Simulation summary

According to DFT-PBE, a 2D sheet of Se1 Te1 W1 has a mean distance to the nearest neighbour of 2.660 Å, a height between the outermost atoms of 4.241 Å, a lattice constant a of 3.407 Å, a lattice constant b of 6.027 Å and a mean distance from the W site to its 8 nearest neighbours of 2.733 Å.
According to DFT-PBE, Ge2 In6 O9 Pt1 (Fm3̄m) ((001)-plane biaxial strain: +1%) has a computed band gap of 1.3 eV.
At the GLLB-SC level, Cd2 Pb1 S1 Se2 (P3̄m1) ((0001)-plane biaxial strain: +2.4%) shows a computed band gap of 0.8 eV.
At the GW (G0W0 from PBE) level, half-Heusler HfNiSi (4 GPa) shows a computed smallest direct gap of 1.855 eV.
According to PET-OMat-S (machine-learned potential), RuCu (Pm-3m) has a volume of 13 Å³/atom.
At the DFT-PBEsol level, As1 S3 Tl3 (R3m) ((112̄0)-plane biaxial strain: -2%) shows a volume of 25 Å³/atom. Measurements on unstrained As1 S3 Tl3 (R3m) find a volume of 26.41 Å³/atom (diffraction).
According to PET-OMat-S+D3(BJ) (machine-learned potential), Al3 As2 In3 P4 (Cm) ((010)-plane biaxial strain: +0.8%) has an energy relative to the unstrained cell of 1.330 meV/atom and a mean in-plane stress, positive in tension of 1.105 GPa.
According to DFT (LDA), a 2D sheet of C1 Nb2 S2 has a work function of 5.7 eV.
According to DFT (LDA), ordered W₀.₂₅Mo₀.₇₅S₂ (Imm2) has a formation energy of -1.1 eV/atom.
At the HSE06@PBE level, ordered Cd₀.₅Zn₀.₅Se₀.₅Te₀.₅ (Pmm2) (under biaxial strain of +2% in the (001) plane, other dimensions fixed) shows a computed smallest direct gap of 1.426 eV.
According to DFT (LDA), zinc-blende CdO ((110)-plane biaxial strain: +2%) has a lowest optical phonon at the zone centre (negative if imaginary) of 329.4 cm⁻¹.
According to DFT-PBEsol, Al1 Co2 Fe1 (P4/mmm) has a computed band gap of 0.0 eV.
At the DFT-r2SCAN level, Al1 O4 Ta1 (Cmc2₁) (10 GPa) shows a volume of 11 Å³/atom. In experiments on Al1 O4 Ta1 (C2/m) at ambient pressure, the volume is 11.73 Å³/atom (diffraction).
At the DFT-PBEsol level, N5 Nb2 Ti2 V1 (I4mm) (under biaxial strain of +2% in the (100) plane, other dimensions fixed) shows a density of states within about 0.2 eV of the Fermi level of 0.536 states/eV per atom and a mean in-plane stress, positive in tension of 12.72 GPa.
At the MEAM (force field) level, L12 PdCu₃ (remark: without LO-TO splitting) shows a highest zone-center phonon of 212 cm-1.
According to DFT-PBEsol, ordered Cd₀.₅Hg₀.₂₅Zn₀.₂₅S (P3m1) (10% unlike-species pairs, P3m1 ordering) has a volume of 24 Å³/atom.
At the PET-OMat-S+D3(BJ) (machine-learned potential) level, Hg5Se4Te (I-4m2) shows a volume of 31 Å³/atom.
At the MACE-MPA-0 (machine-learned potential) level, Ni1 Si1 (F4̄3m) shows an energy relative to the P213 structure of 729.6 meV/atom.
At the DFT-PBEsol level, Br1 Cd1 Cs1 I2 (Pmmm) (under uniaxial strain of +1.2% in the [010] direction) shows a lattice constant a of 4.326 Å, a lattice constant b of 5.526 Å, a lattice constant c of 7.924 Å, a density of 5.077 g/cm³, a mean distance to the nearest neighbour of 3.089 Å and a shortest distance from Cs to its first shell of neighbours of 3.962 Å.
According to DFT-PBEsol, Au1 Fe3 (Pm3̄m) has a density of states within about 0.2 eV of the Fermi level of 0.960 states/eV per atom, a mean Fermi velocity of 3.608 10⁵ m/s, a spin polarisation near the Fermi level of -66.82 %, a shear modulus (Hill average) of 72.83 GPa, a Young's modulus (Hill average) of 193.3 GPa and an elastic constant C11 of 236.4 GPa.
At the DFT (LDA) level, Mn1 Se1 (R3̄m) shows a largest spin moment on one atom of 3.902 μB and a hole mass (harmonic mean over directions) of 0.182 m_e.
At the DFT-PBE level, Ni3 Pt1 (Cmmm) (sheared by +1.5% between the [010] and [100] axes) shows a magnetic moment of 0.6 μB/atom. As measured, unstrained Ni0.75Pt0.25 (alloy) has a saturation moment per atom of 0.44 μB.
At the MACE-MPA-0 (machine-learned potential) level, Hf1 Mo1 P2 (P3̄m1) shows a lowest optical phonon at the zone centre (negative if imaginary) of 131.6 cm⁻¹.
According to DFT-PBEsol, ordered Hf₀.₅Ti₀.₅Ge (Cmmm) has a density of states within about 0.2 eV of the Fermi level of 0.473 states/eV per atom.
At the PET-OMAD-S (machine-learned potential) level, Mo1 N1 Ti1 (I4̄m2) shows a formation energy of -1.0 eV/atom.
At the rev-vdW-DF2 level, Ge2SiC3 (P3m1) shows a lattice constant a of 2.868 Å, a lattice constant c of 10.37 Å, a density of 4.707 g/cm³ and a mean distance to the nearest neighbour of 1.857 Å.
According to r²SCAN+D3(BJ), Mo3 S8 Sn1 (P6̄m2) ((0001)-plane biaxial strain: +0.5%) has a lattice constant a of 3.290 Å, a lattice constant c of 24.44 Å, a density of 4.804 g/cm³, a mean distance to the nearest neighbour of 2.451 Å, a shortest distance from Sn to its first shell of neighbours of 2.510 Å and a longest distance from Sn to its first shell of neighbours of 2.510 Å.
According to DFT-PBE, Ca3 O4 Zn1 (P6̄m2) has an elastic constant C13 of 56.92 GPa, an elastic constant C33 of 182.0 GPa, an elastic constant C44 of 59.26 GPa and a Poisson's ratio (Hill average) of 0.349.
At the SevenNet-0 (machine-learned potential) level, Al1 C2 Mn6 Sn1 (P4/mmm) (remark: without LO-TO splitting) shows a highest zone-center phonon of 620 cm-1.
According to SevenNet-l3i5 (machine-learned potential), Al2 Ba1 Nb2 O12 Pb3 (I4mm) has a volume of 13 Å³/atom.
According to PBE+SOC, WC-type NbN (P-6m2) (+1% uniaxial strain along [1-100]) has a density of states within about 0.2 eV of the Fermi level of 0.116 states/eV per atom.
At the DFT-PBEsol level, O2 Si1 (I4̄m2) (under biaxial strain of +1.5% in the (100) plane, other dimensions fixed) shows a mean in-plane stress, positive in tension of 2.323 GPa.